Computed values

Within GGA-PBEsol, WC-type hafnium monosulfide in P-6m2 is found to have a mean density of states in a window of roughly ±0.2 eV centred on EF of 0.072 states/eV per atom. Experimentally, unstrained RuO2 (P42/mnm) has a plasma energy of 5.22 eV (Drude term of Drude-Lorentz fit, bulk). RuO2 in P42/mnm (+1% uniaxial strain along [110], other dimensions held) was studied in r²SCAN, where its mean density of states in a window of roughly ±0.2 eV centred on EF equals 0.495 states/eV per atom, its intraband plasma frequency ωp (isotropic average) equals 3.423 eV, its ρ0λ averaged over transport directions equals 13.86 10⁻¹⁶ Ω m², its strain energy per atom equals 1.690 meV per atom and its tension-positive uniaxial stress equals 5.179 GPa. As measured, Be (P63/mmc) at ambient pressure has a shear modulus of 147 GPa (isotropic) and a C11 of 299 GPa (single crystal). As measured, Be (hcp, P63/mmc) at ambient pressure has a Young's modulus of 303 GPa, a C12 of 26.7 GPa (single crystal, 298 K) and a C13 of 14 GPa (single crystal). Within GGA-PBEsol, beryllium in P6_3/mmc (P = 4.5 GPa) is found to have a mean density of states in a window of roughly ±0.2 eV centred on EF of 0.058 states/eV per atom, a VRH shear modulus G of 168.5 GPa, a polycrystalline Young's modulus (Hill) of 360.0 GPa, an elastic modulus C11 of 345.8 GPa, an elastic modulus C12 of 41.20 GPa and an elastic modulus C13 of 15.80 GPa. hcp yttrium in P6_3/mmc (P = 3 GPa) was studied in PW91, where its mean density of states in a window of roughly ±0.2 eV centred on EF equals 1.925 states/eV per atom and its average vF equals 2.649 10⁵ m/s. fcc palladium (P = 4 GPa) was studied in rSCAN, where its mean density of states in a window of roughly ±0.2 eV centred on EF equals 1.973 states/eV per atom and its average vF equals 3.059 10⁵ m/s. cubic rhenium trioxide ((111)-plane biaxial strain: -1%) was studied in r²SCAN (remark: doubtful), where its mean density of states in a window of roughly ±0.2 eV centred on EF equals 0.210 states/eV per atom. IrCu2 in I4/mmm was studied in GGA-PBE, where its mean density of states in a window of roughly ±0.2 eV centred on EF equals 0.881 states/eV per atom and its average vF equals 3.749 10⁵ m/s. Experimentally, unstrained V (Im-3m) has a plasma energy of 5.16 eV (Drude fit by eye to infrared optical constants). vanadium in Im-3m ((001)-plane biaxial strain: +0.5%) was studied in GGA-PBEsol, where its mean density of states in a window of roughly ±0.2 eV centred on EF equals 1.717 states/eV per atom, its average vF equals 4.075 10⁵ m/s, its intraband plasma frequency ωp (isotropic average) equals 8.384 eV, its free-carrier plasma energy in the ab plane equals 8.355 eV, its ωp ∥ c equals 8.441 eV and its ρ0λ averaged over transport directions equals 3.388 10⁻¹⁶ Ω m². L12 Pt3In ((001)-plane biaxial strain: -0.5%) was studied in vdW-DF-C09, where its mean density of states in a window of roughly ±0.2 eV centred on EF equals 0.749 states/eV per atom, its average vF equals 3.964 10⁵ m/s, its strain energy per atom equals 0.620 meV per atom and its average of the two in-plane principal stresses (tension taken as positive) equals -1.297 GPa. B19 TiPt in Pmma (on the lattice of MoPt) was studied in GGA-PBE, where its mean density of states in a window of roughly ±0.2 eV centred on EF equals 1.019 states/eV per atom and its average vF equals 3.230 10⁵ m/s. Measurements on TiB (Pnma) find a Young's modulus of 467 GPa. Within GGA-PBEsol, B27-titanium monoboride is found to have a mean density of states in a window of roughly ±0.2 eV centred on EF of 0.500 states/eV per atom, a VRH shear modulus G of 199.8 GPa, a polycrystalline Young's modulus (Hill) of 459.3 GPa, a polycrystalline Poisson's ratio ν (Hill average) of 0.149, a speed of sound (longitudinal, polycrystalline) of 10.17 km/s and a transverse wave speed cT in a polycrystalline solid of 6.532 km/s. Within GGA-PBEsol, Nb2VCN2 in I4mm is found to have a mean density of states in a window of roughly ±0.2 eV centred on EF of 0.705 states/eV per atom, a VRH shear modulus G of 162.4 GPa, a polycrystalline Young's modulus (Hill) of 416.4 GPa, an elastic modulus C11 of 545.5 GPa, an elastic modulus C12 of 273.7 GPa and an elastic modulus C13 of 134.9 GPa.